{"compound": "PtNi", "space_group": "R-3m, no. 166", "measured": "Ni0.5Pt0.5 (alloy, Fm-3m): ordered moment 0.28 μB (for Ni, magnetic diffuse neutron scattering)", "method": "DFT (PBEsol)", "density of states within about 0.2 eV of the Fermi level [states/eV per atom]": 1.470, "mean Fermi velocity [10⁵ m/s]": 3.342, "spin polarisation near the Fermi level [%]": -64.13, "largest spin moment on one atom [μB]": 0.775}
{"compound": "hcp Cd", "space_group": "P63/mmc, no. 194", "method": "r2SCAN meta-GGA", "density of states within about 0.2 eV of the Fermi level [states/eV per atom]": 0.264}
{"compound": "ZrMoTe4", "space_group": "P-6m2, no. 187", "method": "SCAN", "density of states within about 0.2 eV of the Fermi level [states/eV per atom]": 0.244}
{"compound": "TiMoTe4", "system": "atomically thin sheet, uniaxial strain of +2% parallel to the shortest primitive vector, no Poisson relaxation", "method": "DFT (PBEsol)", "density of states within about 0.2 eV of the Fermi level [states/eV per atom]": 0.727, "energy relative to the unstrained cell [meV/atom]": 2.384, "uniaxial stress, positive in tension [N/m]": 1.101}
{"compound": "Hf2WTi2C5", "space_group": "R3m", "system": "+2.25% uniaxial strain along [1-100]", "method": "DFT (PBE)", "density of states within about 0.2 eV of the Fermi level [states/eV per atom]": 0.241, "energy relative to the unstrained cell [meV/atom]": 7.919, "uniaxial stress, positive in tension [GPa]": 10.08}
{"compound": "TaNbCo4", "space_group": "F-43m, no. 216", "method": "r2SCAN meta-GGA", "density of states within about 0.2 eV of the Fermi level [states/eV per atom]": 0.729, "spin polarisation near the Fermi level [%]": 13.81, "largest spin moment on one atom [μB]": 1.466}
{"compound": "Ni2AuSn", "space_group": "Cmcm, no. 63", "system": "[100] axis strained uniaxially by +1.2%", "method": "DFT (PBEsol)", "density of states within about 0.2 eV of the Fermi level [states/eV per atom]": 0.534, "energy relative to the unstrained cell [meV/atom]": 0.161, "uniaxial stress, positive in tension [GPa]": 0.478}
{"compound": "Ni4SiGe3", "space_group": "Pm", "system": "+2% uniaxial strain along [010]", "method": "r2SCAN meta-GGA", "density of states within about 0.2 eV of the Fermi level [states/eV per atom]": 0.290, "uniaxial stress, positive in tension [GPa]": 2.083}
{"compound": "SbVCl4I4", "space_group": "Pmmm, no. 47", "method": "DFT (PBEsol)", "density of states within about 0.2 eV of the Fermi level [states/eV per atom]": 0.407, "spin polarisation near the Fermi level [%]": 37.22, "largest spin moment on one atom [μB]": 1.256}
{"compound": "WTaS3Se", "system": "sheet", "method": "DFT (PBEsol)", "density of states within about 0.2 eV of the Fermi level [states/eV per atom]": 0.481}
{"compound": "CuSiSb2", "space_group": "P4/mmm, no. 123", "system": "at a pressure of 6 GPa", "method": "rSCAN", "density of states within about 0.2 eV of the Fermi level [states/eV per atom]": 0.457}
{"compound": "Ag3Sb", "space_group": "Pmm2", "system": "+2% biaxial strain in the (100) plane, other dimensions held", "method": "r2SCAN meta-GGA", "density of states within about 0.2 eV of the Fermi level [states/eV per atom]": 0.317, "mean in-plane stress, positive in tension [GPa]": 3.093}
{"compound": "La2Ni2In", "space_group": "P4/mbm", "system": "+4.5% shear strain between [110] and [001]", "method": "DFT (PBEsol)", "density of states within about 0.2 eV of the Fermi level [states/eV per atom]": 0.664, "energy relative to the unstrained cell [meV/atom]": 5.642, "shear stress [GPa]": 1.851}
{"compound": "dhcp Cu", "method": "DFT (PBE)", "density of states within about 0.2 eV of the Fermi level [states/eV per atom]": 0.312, "mean Fermi velocity [10⁵ m/s]": 9.812}
{"compound": "In2AlNP2", "space_group": "P3m1, no. 156", "system": "at a pressure of 4.5 GPa", "method": "r2SCAN+rVV10", "density of states within about 0.2 eV of the Fermi level [states/eV per atom]": 0.061}
{"compound": "TiSb", "space_group": "P63/mmc", "system": "started as wurtzite", "method": "SCAN", "density of states within about 0.2 eV of the Fermi level [states/eV per atom]": 1.351, "mean Fermi velocity [10⁵ m/s]": 2.122}
{"compound": "SnSi3Ge4", "space_group": "P3m1, no. 156", "method": "DFT (PBEsol)", "density of states within about 0.2 eV of the Fermi level [states/eV per atom]": 0.096}
{"compound": "Fe4Co", "space_group": "Fmmm, no. 69", "system": "[100] axis strained uniaxially by -1.5%", "method": "DFT (PBEsol)", "remark": "doubtful", "density of states within about 0.2 eV of the Fermi level [states/eV per atom]": 1.002}
{"compound": "BaSrNb2O6", "space_group": "P4/mmm, no. 123", "method": "LAK", "remark": "doubtful", "density of states within about 0.2 eV of the Fermi level [states/eV per atom]": 0.258}
{"compound": "h-TiAl2", "system": "[001] axis strained uniaxially by +1.5%", "method": "WC", "density of states within about 0.2 eV of the Fermi level [states/eV per atom]": 0.441}
{"compound": "CaHfCd6", "space_group": "P4/mmm", "system": "+1.6% uniaxial strain along [100], other dimensions held", "method": "DFT (PBEsol)", "density of states within about 0.2 eV of the Fermi level [states/eV per atom]": 0.609, "energy relative to the unstrained cell [meV/atom]": 1.462, "uniaxial stress, positive in tension [GPa]": 1.707}
{"compound": "AuCu2", "space_group": "I4/mmm, no. 139", "method": "DFT-LDA", "density of states within about 0.2 eV of the Fermi level [states/eV per atom]": 0.299, "mean Fermi velocity [10⁵ m/s]": 10.40}
{"compound": "Nb2CS", "space_group": "Pmc21", "system": "at 4.5 GPa", "method": "r2SCAN+rVV10", "density of states within about 0.2 eV of the Fermi level [states/eV per atom]": 0.211}
{"compound": "ZrHfN2", "space_group": "Pmmn, no. 59", "method": "DFT-LDA", "density of states within about 0.2 eV of the Fermi level [states/eV per atom]": 0.270}
{"compound": "Hf2NiCu", "space_group": "Amm2, no. 38", "system": "+1% (001) biaxial strain", "method": "SCAN", "density of states within about 0.2 eV of the Fermi level [states/eV per atom]": 0.878, "mean Fermi velocity [10⁵ m/s]": 2.404}
{"compound": "Ba2Hf2As3Br3", "space_group": "P-6m2", "method": "DFT (PBE)", "density of states within about 0.2 eV of the Fermi level [states/eV per atom]": 0.284}
{"compound": "Ti4Fe2O", "space_group": "C2/m, no. 12", "system": "+1.5% (001) biaxial strain", "method": "DFT (PBEsol)", "remark": "doubtful", "density of states within about 0.2 eV of the Fermi level [states/eV per atom]": 0.962}
{"compound": "TaNbN2", "space_group": "C2/m, no. 12", "system": "[100] axis strained uniaxially by -0.8%", "method": "r2SCAN meta-GGA", "density of states within about 0.2 eV of the Fermi level [states/eV per atom]": 0.311, "energy relative to the unstrained cell [meV/atom]": 0.669, "uniaxial stress, positive in tension [GPa]": -2.392}
{"compound": "KScNb2O6", "space_group": "P4/mmm", "method": "DFT (PBE)", "density of states within about 0.2 eV of the Fermi level [states/eV per atom]": 0.510}
{"compound": "CuMg", "space_group": "Pm-3m, no. 221", "system": "+1.5% shear, axes [001] and [110]", "method": "r2SCAN+D3(BJ)", "density of states within about 0.2 eV of the Fermi level [states/eV per atom]": 0.273, "mean Fermi velocity [10⁵ m/s]": 12.09, "energy relative to the unstrained cell [meV/atom]": 0.710, "shear stress [GPa]": 0.981}
{"compound": "Pd", "space_group": "I4/mmm, no. 139", "method": "revPBE", "density of states within about 0.2 eV of the Fermi level [states/eV per atom]": 1.491, "mean Fermi velocity [10⁵ m/s]": 4.230}
{"compound": "MoReS3Se", "space_group": "P3m1, no. 156", "method": "DFT-LDA", "density of states within about 0.2 eV of the Fermi level [states/eV per atom]": 0.407}